Computed values

LDA predicts that orthorhombic ordered AlAs0.25Sb0.75 [Cmmm] has a density of electronic states g(E) within roughly 0.2 eV on either side of the Fermi level of 0.445 states/eV per atom.
r²SCAN predicts that KVOS [Pmm2] has a total magnetic moment per atom of 0.50 Bohr magnetons per atom.
GGA-PBEsol gives tetragonal MgC2 [I4/mmm] (remark: without LO-TO splitting) a highest-frequency Γ mode without LO–TO splitting of 1885 cm^-1.
PBE0@PBE predicts that rhombohedral ordered Ga0.5Al1.5O3 [R3] (uniaxially strained by -3% along [0001]) has a calculated smallest direct gap of 6.994 eV. In the lab, Ga0.5Al1.5O3 (alloy, R-3c) shows a band gap of 7.88 eV (film, XPS energy-loss onset).
WC predicts that monoclinic ordered PbSn2S1.5Se1.5 [P2/m] has a calculated band gap of 0.00 eV.
rVV10 gives monoclinic ordered W0.5Mo0.5O3 [Pm] a unit-cell edge length a of 3.876 angstrom, a cell length b of 3.763 angstrom, a unit cell dimension c of 7.250 angstrom, a ρ of 6.072 g/cm³, an average nearest-neighbor distance ⟨dNN⟩ of 1.799 angstrom and a lattice parameter β (conventional cell) of 103.6 deg.
MACE-MPA-0+D3(BJ) (machine-learned potential) predicts that orthorhombic BaPbTi2O6 [Pmm2] (remark: doubtful: it relaxed to a cell whose proportions differ from the given one's by over 8%) has a formation energy from the elements of -2.92 eV atom⁻¹.
GGA-PBEsol gives tetragonal BaPbZr2O6 [I4mm] (+0.8% (001) biaxial strain) a unit-cell edge length a of 5.929 angstrom, a unit cell dimension c of 8.371 angstrom, a ρ of 7.031 g/cm³, an average nearest-neighbor distance ⟨dNN⟩ of 2.189 angstrom, a shortest bond length from O to its first coordination sphere of 2.015 angstrom and a longest O–neighbour distance in the first coordination sphere of 2.170 angstrom.